Simulation summary

Calculations on a 2D sheet of MgCaCl4 [P2/m] (number of layers: 2) with PBE+D3(BJ) yield a calculated energy band gap of 5.33 eV. Calculations on Hf3ZrMo2N6 [R3] with r2SCAN yield a calculated energy band gap of 0.00 eV. In experiments on CdTe (wurtzite, P63mc), the band gap is 1.53 eV (nanostructure, micro-photoluminescence). Calculations on the (10-10) surface plane of hexagonal cadmium(II) telluride (15.9-Å-thick slab) with PBE0@PBE yield a calculated energy band gap of 2.46 eV. With PBE, we obtain for the (001) surface plane of CdAs [Pbca] (4.1-Å-thick slab) a calculated energy band gap of 1.07 eV. Calculations on a (010)-oriented slab of zirconium monosilicide (ZrSi) (thickness ~10 Å, Pt replacing the outermost Zr atoms) with SCAN yield a calculated energy band gap of 0.00 eV. Experiment gives GeSe (Pnma) a band gap of 1.26 eV (nanostructure, 4 layers, diffuse reflectance). With LDA, we obtain for a 2D sheet of α-germanium(II) selenide [Pnma] (number of layers: 2) a calculated energy band gap of 0.70 eV. Calculations on a (11-20)-oriented slab of aluminium antimonide (AlSb) (thickness ~11 Å, P replacing the outermost Sb atoms) with LAK yield a calculated energy band gap of 1.80 eV. Measurements on MgZn3O4 (alloy, P63mc) find a band gap of 3.83 eV (film, optical absorption). Calculations on the (010) surface of MgZn3O4 [Amm2] (7.8 Å film) with PBEsol (remark: doubtful: the gap is so narrow that the bands may be crossed or inverted) yield a calculated energy band gap of 0.07 eV. Experimentally, bulk NiCl2 (R-3m) has a band gap of 4.7 eV (single crystal, 100 K, photoconductivity). Calculations on a sheet of CdCl2-type NiCl2 [R-3m] (3 layers) with LDA yield a calculated energy band gap of 0.63 eV. With HSE06@PBE, we obtain for the (010) surface of Ga6PAs5 [Cm] (6.1 Å film) a calculated energy band gap of 0.97 eV. With HSE06@PBE, we obtain for a 2D sheet of ordered InSe0.5S0.5 [P3m1] (number of layers: 4) a calculated energy band gap of 1.47 eV. Calculations on InAlAsSb [P3m1] with HSE06 yield a calculated energy band gap of 0.64 eV.